DFT-r2SCAN run on trigonal Ga5AlAs5Sb (P3m1) finished: formation energy from the elements = -0.41 eV/atom
SevenNet-0+D3(BJ) (machine-learned potential) run on HfTiCl8 (P-1) finished: formation energy from the elements = -1.87 eV/atom
DFT-PBE run on chalcopyrite AgInSe2 (I-42d) finished: formation energy from the elements = -0.42 eV/atom; vs experiment: formation enthalpy = -241.8 kJ/mol, or -0.6265 eV/atom
rSCAN run on trigonal SnGeSi2O8 (P3) (remark: doubtful: it includes the strain energy of another functional's geometry) finished: formation energy from the elements = -2.31 eV/atom
optB88-vdW run on W2MoS6 (Cm), sheet, 1 layer (remark: doubtful: it includes the strain energy of another functional's geometry) finished: formation energy from the elements = -0.96 eV/atom
PET-OMAD-S (machine-learned potential) run on Ga2NAs (P3m1) finished: formation energy from the elements = -0.11 eV/atom
WC run on monoclinic HfIr3CoRh2As4 (Pm) (remark: doubtful: it includes the strain energy of another functional's geometry) finished: formation energy from the elements = -0.32 eV/atom
rev-vdW-DF2 run on SnGePI (Pmn21) finished: formation energy from the elements = -0.30 eV/atom
PBE+D3(BJ) run on monoclinic GePbSi2C3Sn (Pm) (remark: doubtful: it includes the strain energy of another functional's geometry) finished: formation energy from the elements = 0.59 eV/atom
DFT-PBEsol run on tetragonal InTe (I4/mcm) finished: formation energy from the elements = -0.25 eV/atom; vs experiment: formation enthalpy = -71.2 kJ/mol (298.15 K, direct synthesis in a calorimetric bomb)
DFT-PBEsol run on NbW3Te2S2Se4, sheet finished: formation energy from the elements = -0.59 eV/atom
DFT-PBE run on monoclinic ScTaPb3Ge (C2) finished: formation energy from the elements = 0.14 eV/atom
rev-vdW-DF2 run on Pt2Mo-type VNi2 (Immm) (remark: doubtful: it includes the strain energy of another functional's geometry) finished: formation energy from the elements = -0.26 eV/atom
DFT-PBE run on monoclinic Tl3NSe2S (Cm) finished: formation energy from the elements = 0.09 eV/atom
AM05 run on orthorhombic TaMo2 (Fmmm) (remark: doubtful: it includes the strain energy of another functional's geometry) finished: formation energy from the elements = -0.08 eV/atom
RPBE run on Mo4S6TeSe, sheet (remark: doubtful: it includes the strain energy of another functional's geometry) finished: formation energy from the elements = -0.70 eV/atom
DFT-r2SCAN run on monoclinic Ti2SiGe (C2/m) finished: formation energy from the elements = -0.50 eV/atom
r²SCAN+rVV10 run on 2H-CuInO2 finished: formation energy from the elements = -1.36 eV/atom
DFT-PBEsol run on tetragonal Mn2ZnAl (P4/mmm) finished: formation energy from the elements = -0.07 eV/atom
DFT-r2SCAN run on ZrTi2NbN4 (R3m) (remark: doubtful: it includes the strain energy of another functional's geometry) finished: formation energy from the elements = -1.71 eV/atom
SCAN run on cubic SnTe (remark: doubtful: it includes the strain energy of another functional's geometry) finished: formation energy from the elements = -0.21 eV/atom; vs experiment: formation enthalpy = -59.4 kJ/mol, or -0.308 eV/atom
PBE+D3(BJ) run on Ag4LiZn3 (Im-3m) (remark: doubtful: it includes the strain energy of another functional's geometry) finished: formation energy from the elements = -0.13 eV/atom
TPSS run on CdS (P63mc) (remark: doubtful: it includes the strain energy of another functional's geometry) finished: formation energy from the elements = -0.61 eV/atom; vs experiment: CdS (ZnS type): formation enthalpy = -162 kJ/mol
PET-MAD-S 1.6+D3(BJ) (machine-learned potential) run on rhombohedral BiSb3Se6 (R3m) finished: formation energy from the elements = -0.33 eV/atom